First-principles data

Crystal	Symmetry	System	Method	Result	measured
K3Ta2BiO9 (potassium tantalum bismuth oxide)	P-3m1	+1.5% (0001) biaxial strain	MACE-MPA-0 (machine-learned potential)	energy relative to the unstrained cell 5.110 meV/atom; mean in-plane stress, positive in tension 3.861 GPa	-
Ag2LiInBr2Cl4	P1	on the lattice of Na2LiInBr2Cl4	r2SCAN+D4	calculated smallest direct gap 2.161 eV	-
thortveitite-type O7Si2Y2	-	-1% (001) biaxial strain	HSE06+BSE	refractive index at 589 nm with excitons 1.847	unstrained O7Si2Y2 (phase not stated): refractive index 1.738 (at 589 nm, middle principal value)
Cu4OSe	P-43m	-	HSE06 hybrid DFT	density 5.417 g/cm³; mean distance to the nearest neighbour 1.922 Å; mean distance from O to its 4 nearest neighbours 1.856 Å; mean distance from Se to its 4 nearest neighbours 2.256 Å	-
LuGa3Al2P6	P3m1	-	HSE06 hybrid DFT	calculated band gap 1.74 eV	-
Ru-Cu compound Ru2Cu	R32	with the lattice vectors of Ru2Pt	GGA-PBEsol	density of states within about 0.2 eV of the Fermi level 1.422 states/eV per atom; Drude plasma energy (mean over directions) 2.841 eV; Drude plasma energy (in the basal plane) 2.924 eV; Drude plasma energy (along c) 2.666 eV; resistivity times mean free path, ρλ (mean over directions) 10.41 10⁻¹⁶ Ω m²; resistivity times mean free path, ρλ (in the basal plane) 10.68 10⁻¹⁶ Ω m²	-
AsGaIn2P2	I-4m2	-	HSE06 hybrid DFT	calculated band gap 1.19 eV	-
GaAl2N3 (gallium aluminum nitride)	I-4m2	uniaxially strained by +1.6% along [100]	DFT-LDA	calculated band gap 3.23 eV	GaAl2N3 (alloy, P63mc): band gap 4.87 eV (film, optical transmittance and reflectance)
Cd2S5SeZn4	P1	uniaxially strained by +3% along [001]	HSE06 hybrid DFT	calculated band gap 2.53 eV	-
N2O	Pnma	-	HSE06+D3	longest distance from O to its first shell of neighbours 1.187 Å	-
V-Cu compound VCu	Cmmm	-	DFT-LDA	density of states within about 0.2 eV of the Fermi level 1.047 states/eV per atom; mean Fermi velocity 2.810 10⁵ m/s	-
ordered Mg0.5Zn0.5O	P-4m2	uniaxially strained by -1% along [001]	GGA-PBEsol	energy relative to the unstrained cell 0.221 meV/atom; uniaxial stress, positive in tension -0.465 GPa	-